Calculated properties

compound	symmetry	system	functional	remark	result	measured
In5GaAl3As9	P1	middle one of the dopant pairs	HSE06 hybrid DFT	-	calculated width of the largest electronic gap close to EF 1.111 eV; calculated energy of the lowest unoccupied state relative to the highest occupied state 1.111 eV	-
Sr3Rh4Zn2	-	(001) film, about 8 Å thick (on the ordered crystal's own axes), with Ir for the outermost Rh	r2SCAN meta-GGA	doubtful	electron work function 2.9 eV	-
beta-FeSi2	-	Ag-on-Fe substitution (site 2 of 2), substitution level 1/8	r2SCAN meta-GGA	-	a-axis length 10.07 Å; b lattice parameter 7.806 Å; lattice parameter c 7.880 Å; mean dopant–neighbour distance over the 8 closest atoms 2.575 Å; change in cell volume per atom 5.555 %	-
GaAl3AsSb3	P3m1	(11-20) face, t_film = 10.7 Å	r2SCAN meta-GGA	-	ionization potential (IP) 5.2 eV	-
Cu2FeAlO4	P-3m1	(10-10) face, t_film = 4.9 Å	DFT (PBEsol)	doubtful: the run may have ended in a false, metastable or unconverged electronic or spin state	electronic DOS in a window of about ±0.2 eV centered on the Fermi energy 0.227 states/eV per atom; spin polarisation near the Fermi level -98.51 %; largest local magnetic moment (spin contribution) 2.487 μB	-
K2PdS2	Immm	(100) face, t_film = 5.4 Å	HSE06 hybrid DFT	-	calculated VBM–CBM gap 0.0 eV	-
FrVTe2	C2/c	(001) face, t_film = 5.6 Å	PBEsol+SOC	-	largest local magnetic moment (spin contribution) 2.066 μB; largest absolute orbital contribution to an atom's magnetic moment 0.055 μB	-
LaYBi	P4/nmm	-	DFT-LDA	doubtful: it includes the strain energy of another functional's geometry	E_f -0.8 eV atom⁻¹	-
orthorhombic BaPbO3	-	neutral Xe interstitial defect, 30-atom cell, chemical potentials of the pure elements	DFT (PBEsol)	-	ΔEf 7.1 eV	-
ZnP2	Pna21	-	TASK	-	energy at which optical absorption first reaches 10 per micrometre 3.128 eV; reflectivity R(λ = 589 nm) 25.96 %; real part of the complex refractive index at 589 nm 3.077; k at 589 nm 0.000; real part of the complex refractive index at 193 nm 2.505; k at 193 nm 2.370	ZnP2 (P41212): refractive index 3.115 (single crystal, at 632.8 nm, along c, 293 K)
Ta4In	I4/m	(001) surface, 3.5 Å film	WC	-	electron work function 3.7 eV	-
ScPtNiGa	P-6m2	-	MACE-MPA-0 (machine-learned potential)	-	G_Hill 50.75 GPa; VRH Young's modulus 134.7 GPa; elastic stiffness c11 199.8 GPa; elastic stiffness c12 108.7 GPa; elastic stiffness c13 85.50 GPa; elastic stiffness c33 206.4 GPa	-
Ag3AsO4	P-43n	Ta-on-As substitution, 25% Ta doping	HSEsol	-	electronic DOS in a window of about ±0.4 eV centered on the Fermi energy 0.003 states/eV per atom	-
Ba2HfS2Se2	I4/mmm	(100) face, t_film = 4.9 Å	DFT (PBEsol)	-	surface energy per unit area 0.4 J/m2	-
Hf2TiRh2NiAl3	Amm2	neutral Rh vacancy, 27-atom cell, chemical potentials of the pure elements	DFT (PBEsol)	-	ΔEf 3.1 eV	-
ScNbPt2Sn2	Pmn21	-	r2SCAN meta-GGA	-	a-axis length 4.450 Å; b lattice parameter 8.913 Å; lattice parameter c 6.299 Å	-